{"formula": "TaW4Mo5", "sg": "P4/mmm", "xc": "MACE-MPA-0 (machine-learned potential)", "K0 [GPa]": 334}
{"formula": "In2Zr2Se3S3", "sg": "Pm", "case": "+2% biaxial strain in the (001) plane", "xc": "HSE06", "average DOS within approximately ±0.2 eV of the Fermi level [states/eV per atom]": 0.477, "mean in-plane stress (negative in compression) [GPa]": 1.510}
{"formula": "In3PSb2", "sg": "P4/mmm, no. 123", "xc": "RPA@r²SCAN", "heat of formation [eV/atom]": 0.2}
{"formula": "MnFeNi6", "sg": "P4/mmm, no. 123", "case": "at 4 GPa", "xc": "MACE-MPA-0 (machine-learned potential)", "atomic volume [Å³ per atom]": 11}
{"formula": "Au4AgGa", "sg": "Cmmm, no. 65", "xc": "optB88-vdW", "calculated energy gap [eV]": 0.0}
{"formula": "NiCu", "sg": "Pm-3m", "xc": "SCAN+rVV10", "heat of formation [eV/atom]": 0.1}
{"formula": "PdCrSe4", "sg": "P2/m, no. 10", "case": "spins alternating (001) planes", "xc": "mBEEF", "average DOS within approximately ±0.4 eV of the Fermi level [states/eV per atom]": 0.388, "maximum local spin moment [μB]": 3.015}
{"formula": "CdMgTiSe4", "sg": "I-4", "xc": "SG4", "atomic volume [Å³ per atom]": 26}
{"formula": "Mn2NiO8", "sg": "P-3, no. 147", "case": "spins up-up-down", "xc": "HSE06", "remark": "doubtful: the k-mesh, or the interpolation on it, may be too coarse", "ΔE with respect to the FM-start solution [meV per Ni atom]": 2.836}
{"formula": "Cs2HgSe2", "sg": "C2/m, no. 12", "case": "-1.2% biaxial strain in the (001) plane", "xc": "r²SCAN", "energy difference ΔE with respect to the unstrained lattice [meV atom⁻¹]": 1.305}
{"formula": "Fe3CoPt4Ni4", "sg": "Pmm2, no. 25", "xc": "EAM (force field)", "lowest zone-centre optic mode frequency (negative when imaginary) [cm-1]": 66.81}
{"formula": "ordered Al0.5Ga0.5B2", "sg": "Immm, no. 71", "xc": "r²SCAN", "reflectance (589 nm) [%]": 76.07, "index of refraction at 589 nm": 1.659, "k (589 nm)": 4.546, "index of refraction at 193 nm": 3.034, "k (193 nm)": 2.436}
{"formula": "ordered Hf0.75Zr0.25O2", "sg": "Amm2, no. 38", "case": "+1% biaxial strain in the (001) plane", "xc": "HSE06", "calculated Eg^dir [eV]": 6.027}
{"formula": "Ac2O3", "sg": "P-3m1, no. 164", "case": "-3% biaxial strain in the (0001) plane", "xc": "HSE06", "calculated Eg^dir [eV]": 5.316, "mh* (harmonic average over directions) [mₑ]": 1.049, "energy difference ΔE with respect to the unstrained lattice [meV atom⁻¹]": 24.52, "mean in-plane stress (negative in compression) [GPa]": -7.402}
{"formula": "Au3NbTe4", "sg": "P-43m, no. 215", "xc": "B3PW91", "calculated energy gap [eV]": 2.0}
{"formula": "Zr2C", "sg": "Pnma, no. 62", "xc": "PBEsol", "calculated energy gap [eV]": 0.0}
{"formula": "InGaS3", "sg": "P61, no. 169", "case": "at 3 GPa", "xc": "r²SCAN", "remark": "doubtful", "CBM effective mass [mₑ]": 0.25}
{"formula": "InCuSc2O4", "sg": "P-6m2, no. 187", "xc": "PBEsol", "heat of formation [eV/atom]": -2.5}
{"formula": "Sn2HgS3", "sg": "I4/mmm, no. 139", "xc": "rVV10", "remark": "without LO-TO splitting", "top zone-centre optical mode [cm-1]": 180}
{"formula": "HP1-SiS2", "case": "-1.2% uniaxial strain along [001]", "xc": "r²SCAN+D3(BJ)", "atomic volume [Å³ per atom]": 23, "expt.": "unstrained SiS2 (I-42d): volume 21.34 Å³/atom (diffraction)"}
{"formula": "Fe3Zn", "sg": "R-3m, no. 166", "case": "no spin", "xc": "MS-PBEl", "average DOS within approximately ±0.4 eV of the Fermi level [states/eV per atom]": 1.431}
{"formula": "Cr3Ir7", "sg": "C2/m, no. 12", "xc": "MACE-MPA-0 (machine-learned potential)", "atomic volume [Å³ per atom]": 14}
{"formula": "Co3Pd4Ni", "sg": "Pmm2, no. 25", "case": "-0.5% uniaxial strain along [010]", "xc": "HSE12s", "calculated energy gap [eV]": 0.0}
{"formula": "Nb2MoS8", "sg": "C2/m, no. 12", "xc": "PBEsol", "average DOS within approximately ±0.4 eV of the Fermi level [states/eV per atom]": 0.512}